Simulation summary

Al1 Cr1 Ga2 O6 (R3, no. 146) by r2SCAN+U → single-crystal elastic constant C11 426 GPa, single-crystal elastic constant C12 174 GPa, single-crystal elastic constant C13 143 GPa, single-crystal elastic constant C33 389 GPa, single-crystal elastic constant C44 116 GPa, single-crystal elastic constant C14 11.1 GPa
Ca1 Co1 Ga2 Zn1 (P4/mmm, no. 123) by DFT (r2SCAN) → mean atoms-in-molecules (AIM) charge on Ca 1.37 e, mean atoms-in-molecules (AIM) charge on Co -0.71 e, mean atoms-in-molecules (AIM) charge on Zn -0.17 e, mean atoms-in-molecules (AIM) charge on Ga -0.25 e
AuCl₄K (P2₁/c) by r2SCAN+rVV10 → mean atoms-in-molecules (AIM) basin volume for K 20.8 Å³, mean atoms-in-molecules (AIM) basin volume for Au 20.6 Å³, mean atoms-in-molecules (AIM) basin volume for Cl 29.8 Å³
3R-NbSe2 (R3m) by r2SCAN+rVV10 → unscreened Drude plasma energy 1.42 eV, smallest principal Drude plasma energy ħω_p 1.00 eV, lowest plasmon energy ħω_pl 20.66 eV, onset of interband transitions 1.04 eV, solar absorptance α<sub>s</sub> (opaque) 66 %, T<sub>lum</sub> (film thickness 10 nm) 47 % [observed: NbSe2 (P63/mmc): plasma energy 1.21 eV (along c, from the integrated optical conductivity, on a single crystal)]
F1 Na2 Nb1 O3 (P4/nmm, no. 129) by DFT (r2SCAN) → effective mass of electrons 0.47 m_0
ScTc2O8Cl (P-3m1) by DFT (r2SCAN) → Tc–O nearest-neighbor distance 1.69 Å, Sc–O nearest-neighbor distance 2.23 Å, Sc–Cl nearest-neighbor distance 2.66 Å
Ce1 K2 O15 Si6 (C2/c, no. 15) by DFT (r2SCAN) → 3p-projected electron count per Si site in the occupied bands 0.9, DOS-weighted average of E − E<sub>VBM</sub> over occupied Si 3p states -4.28 eV, 2p-projected electron count per O site in the occupied bands 5.1, DOS-weighted average of E − E<sub>VBM</sub> over occupied O 2p states -2.30 eV
ScZr2Co3 (P-3m1) by DFT (r2SCAN) (remark: metallic, and in good metals electrons carry most of the heat) → K/G 1.75, longitudinal speed of sound 5.68 km/s, v<sub>t</sub> 3.23 km/s, v<sub>m</sub> 3.59 km/s, Debye temperature θ<sub>D</sub> 423 K, lower limit of lattice thermal conductivity 1.1 W/mK